Computed values

cubic aluminum antimonide, [110] axis strained uniaxially by +0.8% / PBE+D3(BJ) (remark: without LO-TO splitting) / ω_max(Γ): 317 cm^-1 [measured: unstrained AlSb (F-43m): highest zone-centre phonon 319 cm⁻¹ (infrared reststrahlen reflectivity)]